First-principles data

According to DFT-PBEsol, Pb2MgS2Se (#164) (ε_biax = +1% in the (0001) plane) (remark: without LO-TO splitting) has a highest-frequency Γ mode without LO–TO splitting of 241 cm^-1.
According to WC, MgZnO2 (#31) (remark: without LO-TO splitting) has a highest-frequency Γ mode without LO–TO splitting of 561 cm^-1.
According to PET-OMat-S (machine-learned potential), CoNiAl (#107) (remark: without LO-TO splitting) has a highest-frequency Γ mode without LO–TO splitting of 325 cm^-1.
At the rVV10 level, WZr3Te8 (#187) (remark: without LO-TO splitting) shows a highest-frequency Γ mode without LO–TO splitting of 219 cm^-1.
According to PET-MAD-S 1.6 (machine-learned potential), BCT-zinc(II) oxide (remark: without LO-TO splitting) has a highest-frequency Γ mode without LO–TO splitting of 587 cm^-1. When ZnO (P63mc) is measured, the highest zone-centre phonon is 551.7 cm⁻¹ (single crystal, 10 K, inelastic neutron scattering).
At the PET-OMat-S (machine-learned potential) level, a two-dimensional crystal of GeSnS2Se2 (remark: without LO-TO splitting) shows a highest-frequency Γ mode without LO–TO splitting of 336 cm^-1.
According to DFT-PBEsol, wurtzite beryllium selenide (#186) (remark: without LO-TO splitting) has a highest-frequency Γ mode without LO–TO splitting of 563 cm^-1. Measurements on BeSe (F-43m) find a highest zone-centre phonon of 501 cm⁻¹ (film, Raman scattering).
According to MACE-MPA-0 (machine-learned potential), IrCo2 (#12) (remark: without LO-TO splitting) has a highest-frequency Γ mode without LO–TO splitting of 235 cm^-1.